Simulation summary

formula & space group & case & functional & remark & result & experimental value \\
\hline
tetragonal LiV₂Co₂Pd₇ & P4/mmm & - & GGA-PBEsol & the magnetic order is undecided & largest atomic moment 1.35 μB; magnetisation 0.14 T; size of the spin polarisation at Fermi level 56 % & - \\
orthorhombic ScGaTiO₅ & P2₁2₁2₁ & no spin & r2SCAN+U & - & calculated least direct gap 3.77 eV & - \\
rhombohedral NaCrF₆ & R3̄ & - & r2SCAN+U & - & density 2.88 g/cm³; energy above competing phases -30 meV/atom & - \\
orthorhombic CoSe₂ & Pbca & - & r²SCAN & - & largest atomic moment 1.12 μB; magnetisation 0.23 T; size of the spin polarisation at Fermi level 100 %; lead of parallel spins over the best other order 32 meV per magnetic atom & - \\
AlSi3 & R3m & - & r²SCAN & - & density 2.15 g/cm³; cohesive energy 4.18 eV/atom; states at Fermi level 0.327 per eV per atom & - \\
triclinic MgSO₃·5H₂O & P1 & - & r2SCAN+rVV10 & - & formation energy -1.3 eV per atom & - \\
tetragonal ZnOs₂O₆ & P4₂/mnm & - & r²SCAN & - & largest atomic moment 1.02 μB; magnetisation 0.00 T; lead of parallel spins over the best other order -93 meV per magnetic atom & - \\
tetragonal Ti₂VGa & I4/mcm & - & a learned potential, on a structure that the potential relaxed and DFT didn't & - & volume by a learned potential, on a structure that it relaxed and DFT didn't 15.82 Å³ per atom; formation energy by a learned potential, on a structure that it relaxed and DFT didn't -0.201 eV per atom; energy above rivals by a learned potential, on a structure that it relaxed and DFT didn't 112 meV per atom & - \\
tetragonal Rb₂FeAl₃ & P4/nmm & - & r²SCAN & - & magnetic moment 0.0 μB per atom & - \\
triclinic Fe₈SiB₁₅ & P1 & no spin & r²SCAN & - & formation energy -0.1 eV per atom & - \\
orthorhombic PdSi₂P₃ & Imm2 & (132) facet & r²SCAN & - & surface energy 0.8 J/m² & - \\
ScBN2 & I-42d & - & derived from r2SCAN and from AFQMC on cohesion (with the RPA's size correction) & - & cohesive energy per volume by AFQMC 0.713 eV/Å³ & - \\
orthorhombic SbAsS₃ & Pnma & - & HSE06 & - & calculated least direct gap 2.02 eV & - \\
tetragonal AgGaS₂ & I4/mcm & (111) facet & r²SCAN & perhaps lowered by a distortion & surface energy 0.2 J/m² & - \\
cubic FeO₃ & Pm3̄m & - & r²SCAN & - & magnetic moment 1.1 μB per atom & - \\
hexagonal BaAgP & P6̄m2 & - & HSEsol & - & volume 25 Å³ per atom & BaAgP (P63/mmc): volume 25.76 Å³/atom (diffraction) \\
orthorhombic Mn₃BC & Cmcm & (130) facet & r²SCAN & - & surface energy 1.8 J/m² & - \\
triclinic In₂RuMoSe₆ & P1 & - & r2SCAN+rVV10 & - & density 6.11 g/cm³; energy above competing phases 61 meV/atom; cohesive energy 4.01 eV/atom & - \\
cubic LaCu₇O₁₂ & Im3̄ & - & r2SCAN+U & - & bulk modulus 198 GPa & - \\
KTP-type NaV(PO₄)F & - & - & PBEsol+U+V (each end's U and V by linear response) & - & mean voltage for removing all the Na, by PBEsol+U+V 4.01 V & - \\
monoclinic V₅Tc₅O₂₄ & C2 & - & HSE06 & - & largest atomic moment 1.48 μB; magnetisation 0.00 T; lead of parallel spins over the best other order -67 meV per magnetic atom & - \\
orthorhombic Ti₂SiN₄ & Pbam & - & r²SCAN & - & formation energy -1.3 eV per atom & - \\
tetragonal BaAu₂O₂ & I4₁/amd & - & r²SCAN & - & formation energy -1.3 eV per atom & - \\
tetragonal ZrMoO₅ & I4/mmm & - & r2SCAN+rVV10 & - & density 4.50 g/cm³; energy above competing phases 205 meV/atom; cohesive energy 6.37 eV/atom & - \\
monoclinic Mg₂Fe₁₃V₈O₃₂ & C2/m & - & r²SCAN & - & largest atomic moment 3.55 μB; magnetisation 0.04 T; lead of parallel spins over the best other order -228 meV per magnetic atom & - \\
TaSb25Se40 & R3 & - & r2SCAN+rVV10 & - & formation energy -0.3 eV per atom & - \\
tetragonal Li₂Mn₃Ga₂Te₈ & P4̄ & - & r²SCAN & - & magnetic moment 0.9 μB per atom & - \\
monoclinic Zn₄CO & Pm & - & r²SCAN & - & magnetic moment 0.0 μB per atom & - \\
orthorhombic NiCuAg₃ & Pbcm & - & r²SCAN & - & calculated band gap 0.0 eV & - \\
Li5Fe2N4 & I222 & - & r²SCAN & - & volume 10 Å³ per atom & - \\
rhombohedral Y₁₆O₂₁(O₂)₃ & R3 & no spin & r²SCAN & - & volume 14 Å³ per atom & - \\
orthorhombic CoPd₂Te₂ & Ibam & - & r²SCAN & the magnetic order is undecided & largest atomic moment 0.43 μB; magnetisation 0.00 T; size of the spin polarisation at Fermi level 0.00 %; lead of parallel spins over the best other order -1 meV per magnetic atom & - \\